Computed values

Crystal, Space group, System, Method, Remark, Result, experiment
PtMn, P4/mmm, +0.75% uniaxial strain along [100], HISS, -, theoretical band gap 0.00 eV, "unstrained PtMn (P4/mmm): band gap = 0 eV (metallic, no gap)"
Sr2SiGeH12, R-3m, -1.2% biaxial strain in the (0001) plane, SOGGA, -, theoretical band gap 0.92 eV, -
CuNiSn, "P6̄2m, hexagonal", -, MACE-MPA-0 (machine-learned potential), -, bulk modulus 115 GPa, -
Bi2FeScO6, P4/mmm, -, OFR2, doubtful: it includes the strain energy of another functional's geometry, formation energy -1.66 eV per atom, -
Cu₆AlGe, "P4/mmm, tetragonal", -, vdW-DF, doubtful: it includes the strain energy of another functional's geometry, formation energy 0.03 eV per atom, -
La₄PdPS₂, "P2/m, monoclinic", -, GAM, doubtful: it includes the strain energy of another functional's geometry, formation energy -1.21 eV per atom, -
WCrSi₃C₅, "P3m1, trigonal", -, PBEsol+DMFT, -, theoretical band gap 0.00 eV, -
Hf3Zr5Zn2, Amm2, -, DFT-PBEsol, -, density 9.156 g/cm³; mean distance to the nearest neighbour 2.965 Å; lattice constant a 4.479 Å; lattice constant b 4.479 Å; mean distance from the Zr site to its 12 nearest neighbours 3.108 Å, -
CH₈N₄O₄Te, "P1̄, triclinic", "(100) biaxial strain, ε∥ = +2%, ε⊥ = 0", r2SCAN+D3(BJ), -, "hole mass (harmonic mean over directions) 2.892 m_e; energy relative to the unstrained cell 1.098 meV/atom; mean in-plane stress, positive in tension 0.955 GPa", -
tetragonal lanthanum oxide fluoride, "P4/nmm, tetragonal", -, PET-OMat-S (machine-learned potential), -, volume 16.3 Å³ per atom, volume = 16.32 Å³/atom (diffraction)
Ti₂Fe₂Rh₂SiAl, "P4̄m2, tetragonal", -, DFT-PBEsol, -, density 7.705 g/cm³; mean distance to the nearest neighbour 2.527 Å; lattice constant a 4.145 Å; lattice constant c 5.873 Å; mean distance from the Si site to its 8 nearest neighbours 2.524 Å, -
C₁₀H₁₂Br₂CuN₄O₂, "P1̄, triclinic", at 4 GPa, rVV10, -, lowest optical phonon at the zone centre (negative if imaginary) 57.05 cm⁻¹, -